Calculated properties

[PBEsol] Pb2SiSe4 (P21/c, monoclinic) (remark: doubtful: the result may have an error that comes from the set-up or the analysis): electron effective mass m* = 0.54 m_0
[vdW-DF2] Mg2ScTa (Pmm2), -2% biaxial strain in the (001) plane: average DOS within approximately ±0.2 eV of the Fermi level = 0.988 states/eV per atom
[PBE] Ta2WN3 (P-62m, hexagonal): density = 14.31 g/cm^3, mean NN distance = 2.063 Å, a-axis lattice constant = 5.199 Å, c-axis lattice parameter = 2.912 Å, mean distance between the tungsten site and the 3 closest atoms = 2.008 Å
[SevenNet-0 (machine-learned potential)] La2Pd2GaAs (Imm2): E_f = -1.05 eV/atom
[PBEsol] Sn2Si3Ge5 (I-4m2, tetragonal), -1.2% biaxial strain parallel to (001): average volume per atom = 23.6 Å³ per atom
[mBJ] 15R-SiC (R3m), -0.5% biaxial strain in the (0001) plane: reciprocal of the direction-averaged inverse hole effective mass = 0.706 m_0; vs expt.: unstrained SiC (alpha, wurtzite, P63mc): hole mass = 1 m_e (300 K)
[LDA] GaBN2 (P3m1): softest optical mode frequency at q = 0 (negative if unstable) = 258.3 cm^-1
[PBEsol] hexagonal close-packed rhenium, +1.5% biaxial strain parallel to (0001): average volume per atom = 14.8 Å³ per atom; vs expt.: unstrained Re (P63/mmc): volume = 14.71 Å³/atom (diffraction)